We ran GGA-PBEsol on Cs4Mg2Pb2As3P (space group Fmm2) (on the lattice of Cs4Mg2Cd2As3P) and found that its lowest optical phonon at the zone centre (negative if imaginary) is -73.42 cm⁻¹.
When alpha-Pt2Si (uniaxial strain ∥ [001]: +2%) is calculated with r2SCAN meta-GGA, the lowest optical phonon at the zone centre (negative if imaginary) is 124.6 cm⁻¹, the resistivity from phonons at 300 K (in the basal plane) is 4.668 μΩ cm, the resistivity from phonons at 300 K (along c) is 3.447 μΩ cm, the electron-phonon coupling constant λ is 0.248 and the electrons' mean free path at 300 K is 34.36 nm. In experiments on Pt2Si (I4/mmm), the resistivity is 35.2 μΩ cm (film, 295 K, four-point probe).
We ran MACE-MPA-0 (machine-learned potential) on hexagonal CdBaSe2 (space group P63/mmc) and found that its lowest optical phonon at the zone centre (negative if imaginary) is 29.83 cm⁻¹.
We ran r2SCAN meta-GGA on Hf2CSn MAX phase (space group P63/mmc) and found that its lowest optical phonon at the zone centre (negative if imaginary) is 53.31 cm⁻¹.
We ran HSEsol on orthorhombic ZnAgPdPt (space group Pmmm) and found that its lowest optical phonon at the zone centre (negative if imaginary) is 92.32 cm⁻¹.
We ran HSE06 hybrid DFT on NiAs-type SnCu (space group P63/mmc) (-1.2% biaxial strain in the (10-10) plane) and found that its lowest optical phonon at the zone centre (negative if imaginary) is 105.3 cm⁻¹.
When rhombohedral Ga4InN3As2 (space group R3m) is calculated with PET-OMAD-S (machine-learned potential), the lowest optical phonon at the zone centre (negative if imaginary) is 38.36 cm⁻¹.
When rhombohedral Al4InP2As3 (space group R3m) is calculated with GGA-PBEsol, the lowest optical phonon at the zone centre (negative if imaginary) is 40.74 cm⁻¹, the mean lattice thermal conductivity at 300 K is 21.25 W/(m K), the lattice thermal conductivity across the c axis at 300 K is 27.78 W/(m K) and the mean lattice thermal conductivity at 300 K with a single isotope of each element is 21.26 W/(m K).
When cubic ordered Mg0.25Cd0.75O (space group P-43m) (+1.5% [110] uniaxial strain, lateral dimensions fixed) is calculated with GGA-PBEsol, the lowest optical phonon at the zone centre (negative if imaginary) is 78.24 cm⁻¹.
When rhombohedral TiBr2 (space group R3m) is calculated with HSE06+D3, the lowest optical phonon at the zone centre (negative if imaginary) is 126.9 cm⁻¹.
We ran optPBE-vdW on rhombohedral SnLa2MgO6 (space group R-3) (uniaxial strain ∥ [0001]: +1.6%) and found that its lowest optical phonon at the zone centre (negative if imaginary) is -47.69 cm⁻¹.
When tetragonal Cr2V (space group I4/mmm) is calculated with HSE06 hybrid DFT, the lowest optical phonon at the zone centre (negative if imaginary) is 245.9 cm⁻¹.
When monoclinic In2KCsO2 (space group Cm) (+3.6% shear deformation between [001] and [010]) is calculated with GGA-PBEsol, the lowest optical phonon at the zone centre (negative if imaginary) is 54.71 cm⁻¹.
When Ga2Al4PNAs4 (space group Cm) (+3% shear strain between [001] and [010]) is calculated with GGA-PBEsol, the lowest optical phonon at the zone centre (negative if imaginary) is 72.80 cm⁻¹.
We ran GGA-PBEsol on KTl2TaO4 (space group Cm) (-1% biaxial strain in the (001) plane) and found that its lowest optical phonon at the zone centre (negative if imaginary) is 22.90 cm⁻¹, its mean electronic relative permittivity is 4.244 and its long-wavelength refractive index (mean over directions) is 2.060.
When GdCoSi (space group P4/nmm) is calculated with SevenNet-0 (machine-learned potential), the lowest optical phonon at the zone centre (negative if imaginary) is 81.23 cm⁻¹.
When hexagonal ScHf2N (space group P63/mmc) is calculated with r2SCAN meta-GGA, the lowest optical phonon at the zone centre (negative if imaginary) is 40.65 cm⁻¹.
When tetragonal GaSc6N7 (space group I4/mmm) is calculated with GGA-PBEsol, the lowest optical phonon at the zone centre (negative if imaginary) is -39.48 cm⁻¹.
We ran EAM (force field) on orthorhombic AgPdZr4 (space group Cmmm) (remark: doubtful: it relaxed to a cell whose proportions differ from the given one's by over 8%) and found that its lowest optical phonon at the zone centre (negative if imaginary) is 43.29 cm⁻¹.
We ran BEEF-vdW on L10 AlTi (uniaxial strain ∥ [001]: -3%) and found that its lowest optical phonon at the zone centre (negative if imaginary) is 279.1 cm⁻¹.
We ran r2SCAN meta-GGA on Cs2Li4Br5Cl (space group I-42m) (at 1 GPa) and found that its lowest optical phonon at the zone centre (negative if imaginary) is 53.14 cm⁻¹.
When tetragonal MoNb5 (space group P4/mmm) is calculated with PET-MAD-S 1.6 (machine-learned potential), the lowest optical phonon at the zone centre (negative if imaginary) is 60.06 cm⁻¹.
When tetragonal ZnCa4 (space group I4/m) (using the Sr4Zn cell parameters) is calculated with PET-OMAD-S (machine-learned potential), the lowest optical phonon at the zone centre (negative if imaginary) is 56.85 cm⁻¹.
When tetragonal AlCuBaSi2 (space group I-4m2) (+1.6% [001] uniaxial strain, lateral dimensions fixed) is calculated with GGA-PBEsol, the lowest optical phonon at the zone centre (negative if imaginary) is 38.33 cm⁻¹.
We ran rVV10 on orthorhombic GeH3Cl (space group Cmc21) (at a pressure of 4.5 GPa) and found that its lowest optical phonon at the zone centre (negative if imaginary) is 63.50 cm⁻¹.
We ran PET-OMAD-S (machine-learned potential) on MgHgS2 (space group P-4m2) (-3% uniaxial strain along [100]) and found that its lowest optical phonon at the zone centre (negative if imaginary) is 48.26 cm⁻¹.
We ran PET-OMAD-S (machine-learned potential) on orthorhombic CoZr3 (space group Cmcm) (+0.75% shear deformation between [010] and [001]) and found that its lowest optical phonon at the zone centre (negative if imaginary) is 77.12 cm⁻¹.
When rhombohedral Mo3V2 (space group R-3m) is calculated with GGA-PBEsol, the lowest optical phonon at the zone centre (negative if imaginary) is 211.1 cm⁻¹, the resistivity from phonons at 300 K (in the basal plane) is 6.306 μΩ cm, the resistivity from phonons at 300 K (along c) is 7.021 μΩ cm, the electron-phonon coupling constant λ is 0.274 and the electrons' mean free path at 300 K is 12.45 nm.
When orthorhombic AuAgY2Ca2Te6 (space group Amm2) is calculated with GGA-PBEsol, the lowest optical phonon at the zone centre (negative if imaginary) is 18.55 cm⁻¹.
We ran rVV10 on trigonal ZrSn2S3Se3 (space group P3m1) (at a pressure of 2 GPa) and found that its lowest optical phonon at the zone centre (negative if imaginary) is 25.23 cm⁻¹.
When orthorhombic Zn3PbSeTe3 (space group Pmm2) is calculated with r2SCAN meta-GGA, the lowest optical phonon at the zone centre (negative if imaginary) is 24.43 cm⁻¹, the mean electronic relative permittivity is 8.115 and the long-wavelength refractive index (mean over directions) is 2.849.
We ran GGA-PBEsol on hexagonal WTiCAs (space group P63mc) and found that its lowest optical phonon at the zone centre (negative if imaginary) is 85.25 cm⁻¹, its resistivity from phonons at 300 K (in the basal plane) is 30.22 μΩ cm, its resistivity from phonons at 300 K (along c) is 24.25 μΩ cm, its electron-phonon coupling constant λ is 0.593 and its electrons' mean free path at 300 K is 4.482 nm.